Computed values

| Crystal | Symmetry | System | Method | Volume [Å³/atom] | lab value |
|---|---|---|---|---|---|
| W4MoC4 | I4/m | - | DFT-HSE06 | 10.9 | - |
| Ag$_4$Sc | I4/m | - | PET-MAD-S 1.6 (machine-learned potential) | 17.9 | volume 17.58 Å³/atom (diffraction) |
| Sr3AsBr3 | Pm-3m | - | r2SCAN+D3(BJ) | 34.3 | - |
| InTa$_3$ | P4/mmm | +1.2% (100) biaxial strain | DFT-r2SCAN | 18.9 | - |
| SrLaAg2Sb2 | P-3m1 | - | optPBE-vdW | 28.4 | - |
| Se$_3$TeZn$_4$ | Pmm2 | - | DFT-PBEsol | 23.7 | - |
| Co$_5$MnPd$_2$ | I4/mmm | - | DFT-r2SCAN | 12.5 | - |
| TaB | Cmcm | +1.6% biaxial strain in the (001) plane | MACE-MPA-0 (machine-learned potential) | 11.6 | unstrained TaB (Cmcm): volume 11.21 Å³/atom (diffraction) |
| As$_2$Ga$_5$P$_2$Sb | R3m | +1% (10$\bar{1}$0) biaxial strain | DFT-r2SCAN | 23.2 | - |
| Se$_4$W | P4/mcc | - | MACE-MPA-0 (machine-learned potential) | 22.5 | - |
| AlGaN$_2$ | P4/nmm | 5 GPa | SCAN | 8.6 | - |
| NbCo5 | P-62m | - | PET-OMat-S (machine-learned potential) | 11.7 | - |
| Mg3ZnTi2O8 | R-3m | - | SevenNet-l3i5 (machine-learned potential) | 10.9 | - |
| Na2Cu2SnTe4 | C2/m | - | DFT-r2SCAN | 26.9 | - |
| Al$_3$As$_2$B$_2$P$_3$ | R3m | +1.5% (0001) biaxial strain | MACE-MPA-0 (machine-learned potential) | 18.4 | - |
| BaO$_3$Ta | Pm$\bar{3}$m | - | rMS-RPBEl | 13.9 | - |